Calculated properties

r2SCAN predicts that V2Cr3 (I4/mmm) has a lattice parameter a of 2.875 angstrom, a c of 14.45 angstrom, a crystallographic density Dx of 7.175 g/cm³ and an average nearest-neighbor distance ⟨dNN⟩ of 2.466 angstrom.

PBEsol gives PuIn3 intermetallic (P4/mmm, tetragonal) ((001) plane strained biaxially by +0.8%) (remark: not the ground state) a lattice parameter a of 4.610 angstrom, a c of 4.555 angstrom, a crystallographic density Dx of 10.09 g/cm³, an average nearest-neighbor distance ⟨dNN⟩ of 3.240 angstrom, a shortest In nearest-neighbour distance of 3.240 angstrom and a maximum first-shell In–neighbour separation r_max of 3.260 angstrom. Experimentally, unstrained PuIn3 (partially ordered AuCu3 type, Pm-3m) has a density of 9.9 g/cm³ (X-ray).

HSE06 gives LaYO3 (R-3) (R-3 order with 61% unlike pairs) a lattice parameter a of 5.961 angstrom, a c of 15.53 angstrom, a crystallographic density Dx of 5.749 g/cm³ and an average nearest-neighbor distance ⟨dNN⟩ of 2.274 angstrom.

PBEsol gives L10 iron platinum (pressure: 4 GPa) a lattice parameter a of 2.669 angstrom, a c of 3.699 angstrom, a crystallographic density Dx of 15.81 g/cm³, an average nearest-neighbor distance ⟨dNN⟩ of 2.642 angstrom, a shortest Fe nearest-neighbour distance of 2.642 angstrom and a maximum first-shell Fe–neighbour separation r_max of 2.669 angstrom. Experimentally, FePt (P4/mmm) at ambient pressure has a = 2.722, c = 3.7 Å. Experimentally, FePt (tetraferroplatinum, tetragonal, P4/mmm) at ambient pressure has a density of 15.16 g/cm³.